Simulation summary

When ordered BaSi0.5Ge0.5Te3 (P1) is calculated with DFT-HSE06, the computed band-gap energy is 0.96 eV. When Ni3Sn-type AlLa3 (0001) (5.4 Å thick film) is calculated with DFT (LDA), the computed band-gap energy is 0.00 eV. In the lab, bulk AlLa3 (P63/mmc) shows a band gap of 0 eV (a metal, no gap). When Cu3Ni2Pt (010) (Cm) (5.2 Å thick film) is calculated with HSE03, the computed band-gap energy is 0.00 eV. When ordered Ta0.75Nb0.25Ni4Al (P-43m) is calculated with DFT-HSE06, the computed band-gap energy is 0.00 eV. When a nanosheet of CuAgS6 (C2/m) (1 layer thick) is calculated with HSE06+D3(BJ), the computed band-gap energy is 0.00 eV. We ran DFT-HSE06 on Na4OI2 (100) (I4/mmm) (4.6 Å thick film) and found that its computed band-gap energy is 3.33 eV. When Zn5Au2Co (100) (I4/mmm) (5.9 Å thick film) is calculated with HSEsol, the computed band-gap energy is 0.00 eV. We ran r2SCAN+D3(BJ) on MoLuRa2O6 (Fm-3m) and found that its computed band-gap energy is 0.00 eV. When In2Cs2As2O (010) (C2/m) (6.5 Å thick film) is calculated with AM05, the computed band-gap energy is 0.89 eV. We ran BLYP on the (111) surface of Ti2Rh6B (Fm-3m) (18.0 Å film) and found that its computed band-gap energy is 0.00 eV. When SnIrSe (P21/c) is calculated with mTASK, the computed band-gap energy is 0.60 eV. We ran DFT-HSE06 on gallium(II) sulfide (GaS) (Pnnm) and found that its computed band-gap energy is 2.64 eV. In the lab, GaS (P63/mmc) shows a band gap of 2.5 eV. When BiAg5Te6 (C2/m) is calculated with DFT-HSE06, the computed band-gap energy is 0.00 eV. We ran HSEsol on ordered In0.25Ga0.75P0.25As0.75 (010) (P1) (6.0 Å thick film) and found that its computed band-gap energy is 0.90 eV. When the (11-20) surface of TaWMo2P4 (P3m1) (4.8 Å film) is calculated with optB88-vdW, the computed band-gap energy is 0.00 eV. We ran DFT-r2SCAN on In2AgAu6 (100) (P42/mnm) (13.3 Å thick film) and found that its computed band-gap energy is 0.00 eV. We ran DFT-HSE06 on Mn5MgSe6 (P-62m) and found that its computed band-gap energy is 1.64 eV. When Ni2Fe2Mn (C2/m) is calculated with DFT-PBEsol (remark: doubtful), the computed band-gap energy is 0.00 eV. We ran DFT-PBEsol on BeCsCl3 (110) (C2/m) (20.9 Å thick film) and found that its computed band-gap energy is 5.46 eV. When NbTaCd2O7 (Cm) is calculated with DFT-HSE06, the computed band-gap energy is 4.69 eV. When a (100)-oriented film of BiIn2Sr (approximately 10 Å thick, indexed in the ordered unit cell, with Tl on the outermost In sites) is calculated with HISS+SOC, the computed band-gap energy is 0.00 eV. When the (110) surface of CoNi3 (P4/mmm) (5.2 Å film) is calculated with DFT-r2SCAN, the computed band-gap energy is 0.00 eV. When LaCa2SbO6 (P21/c) is calculated with r2SCAN+D4, the computed band-gap energy is 4.32 eV. We ran DFT-HSE06 on Y4La (0001) (R-3m) (14.4 Å thick film) and found that its computed band-gap energy is 0.00 eV. We ran DFT-HSE06 on Al2InN3 (Imm2) and found that its computed band-gap energy is 2.98 eV. When the (010) surface of V5Ru6Zn (Cmmm) (12.6 Å film) is calculated with HISS, the computed band-gap energy is 0.00 eV. When AgCs5Br4 (110) (I4/mmm) (7.2 Å thick film) is calculated with DFT-HSE06, the computed band-gap energy is 2.55 eV. When WSi (101) (P4/nmm) (11.0 Å thick film) is calculated with DFT-PBEsol, the computed band-gap energy is 0.00 eV. We ran DFT-r2SCAN on the (110) surface of TaCu5 (P4/mmm) (3.8 Å film) and found that its computed band-gap energy is 0.00 eV. When La3PSe2 (C2/m) is calculated with HSE12s, the computed band-gap energy is 0.00 eV. We ran HSE06+D3 on a nanosheet of ordered MoS1.5Se0.5 (Pmc21) (N = 2 layers) and found that its computed band-gap energy is 1.70 eV. Experiment gives MoS1.5Se0.5 (alloy, P63/mmc) an optical gap of 1.79 eV (1 layer, photoluminescence). When In2IrSr (Cmcm) is calculated with DFT-HSE06, the computed band-gap energy is 0.00 eV.